DFT results

We ran DFT-PBEsol on ordered Ba0.75Ca0.25HN (space group I4mm) and found that its average electron effective mass is 0.32 m₀. When TaZrC2 (space group R3m) (fixed TaNbC2 cell) is calculated with optB88-vdW, the DOS within ~0.2 eV of EF is 0.438 states/eV per atom and the mean carrier speed at the Fermi energy is 3.780 10⁵ m/s. When In3AlN3As (space group Pmm2) is calculated with PET-OMat-S (machine-learned potential), the minimum optical phonon frequency ω_min at the Γ point (imaginary modes negative) is 65.03 cm⁻¹. We ran PET-OMat-S+D3(BJ) (machine-learned potential) on CuSiO3 (space group Pmma) (-3% uniaxial strain along [010]) (remark: not the ground state) and found that its cell volume per atom is 11.4 Å3/atom. Experiment gives unstrained CuSiO3 (R-3) a volume of 15.50 Å³/atom (diffraction). We ran MACE-MPA-0 (machine-learned potential) on CaVZnF6 (space group P312) ((0001)-plane biaxial strain: +1.2%) (remark: without LO-TO splitting) and found that its highest optical phonon frequency at Γ is 416 cm⁻¹. We ran OFR2 on Ni2Cu2Al (space group I4/mmm) ((001)-plane biaxial strain: -2%) and found that its calculated bandgap energy is 0.00 eV. We ran DFT-r2SCAN on AgCuCdSnSeS3 (space group P1) (-1.5% biaxial strain in the (010) plane) and found that its maximum distance from Sn to its first-shell neighbors is 2.552 angstrom and its relative change in the (010) interplanar spacing is 1.883 %. We ran AFQMC on ordered AsSeI0.25Br0.75 (space group Cm) and found that its cohesion energy is 2.584 eV/atom.